barium nickel silicide (BaNi2Si) (P63/mmc) by DFT-LDA => density of states within about 0.2 eV of the Fermi level 0.768 states/eV per atom
VFeIrNi (Pmmm), -0.5% biaxial strain in the (001) plane by HLE17 (remark: doubtful) => net moment 0.3 μB per atom
Cs2NaSmCl6 (Fm-3m), at 4 GPa by r²SCAN-L => density of states within about 0.2 eV of the Fermi level 0.850 states/eV per atom, spin polarisation near the Fermi level 100 %, largest spin moment on one atom 4.997 μB
titanium tantalum oxide (TiTaO4) (Pnc2) by DFT (r2SCAN) => volume 11 Å³ per atom
ordered GaTe0.375Se0.625 (P3m1), (0001) biaxial strain, ε = +4.5% by r²SCAN+D3(BJ) => lattice constant a 4.053 Å, lattice constant c 31.92 Å, density 4.883 g/cm³, mean distance to the nearest neighbour 2.514 Å, shortest distance from Te to its first shell of neighbours 2.658 Å, longest distance from Te to its first shell of neighbours 2.661 Å
Mg-Ti-Cd-Ga compound MgTiCdGa (Pmmm) by DFT (PBEsol) => bulk modulus 87 GPa
C2H18ZnN2O12S2 (P-1), under 1 GPa pressure by HSE06+D3(BJ) => mean electron mass 0.77 electron masses
Ru-Ag-Cu-Ni compound Ru6Ag6CuNi3 (Fmm2) by BEEF-vdW (remark: doubtful: it includes the strain energy of another functional's geometry) => energy of formation 0.4 eV per atom
ordered AuAl0.5Ga0.5O2 (R-3m), using the Ag2AlGaO4 cell parameters by HSE12s => theoretical band gap 1.5 eV
Zr4GaSiC2 (P-6m2) by PET-OMat-S (machine-learned potential) => lowest optical phonon at the zone centre (negative if imaginary) 69.37 cm⁻¹
sudovikovite (platinum(IV) selenide) by rev-vdW-DF2 => volume 21 Å³ per atom [measured: volume 20.18 Å³/atom (diffraction)]
MoMnNi2 (I4/mmm) by DFT (PBEsol) => lowest optical phonon at the zone centre (negative if imaginary) 189.9 cm⁻¹
ordered Ti0.75Hf0.25C (Cmmm), under biaxial strain of -3% in the (001) plane, other dimensions fixed by hybrid DFT (HSE06) => density of states within about 0.2 eV of the Fermi level 0.095 states/eV per atom
VMo2Mn6Si3 (C2/m) by DFT (r2SCAN) => theoretical band gap 0.0 eV
Ti-Ag compound TiAg (P4/mmm) by DFT (PBEsol) => volume 16 Å³ per atom [measured: volume 17.17 Å³/atom (diffraction)]
Li-Nb-Rh-Tl compound LiNbRhTl (F-43m) by DFT (r2SCAN) => volume 16 Å³ per atom
Au-Ag compound AuAg (I41/amd), relaxed from I41/amd by DFT (r2SCAN) => density of states within about 0.2 eV of the Fermi level 0.249 states/eV per atom, mean Fermi velocity 12.60 10⁵ m/s, shear modulus (Hill average) 28.95 GPa, Young's modulus (Hill average) 80.78 GPa, elastic constant C11 151.7 GPa, elastic constant C12 111.9 GPa
PbAs2O6 (P-31m), under 7.5 GPa pressure by HSE06@PBE => theoretical smallest direct gap 3.760 eV
ZnInPO (Pmc21), -1.5% uniaxial strain along [100] by WC => density of states within about 0.2 eV of the Fermi level 0.091 states/eV per atom
MgHg6Se5Te2 (R3m) by SCAN+rVV10 (remark: doubtful: it includes the strain energy of another functional's geometry) => energy of formation -0.3 eV per atom
Ta7Pt (I4/mmm) by MACE-MPA-0 (machine-learned potential) => volume 18 Å³ per atom
enargite-type copper selenophosphate, (001) biaxial strain, ε = -3% by DFT (PBEsol) => energy relative to the unstrained cell 16.62 meV/atom, mean in-plane stress, positive in tension -4.412 GPa
As2Se3 (C2/m), +2% uniaxial strain along [010], other dimensions held by PBE0 => theoretical smallest direct gap 1.596 eV [measured: unstrained As2Se3 (phase not stated): smallest direct gap 2.0 eV (single crystal, 300 K, optical absorption)]
Ru-Ni compound Ru3Ni (I4/mmm), under 2 GPa pressure by DFT (r2SCAN) => theoretical band gap 0.0 eV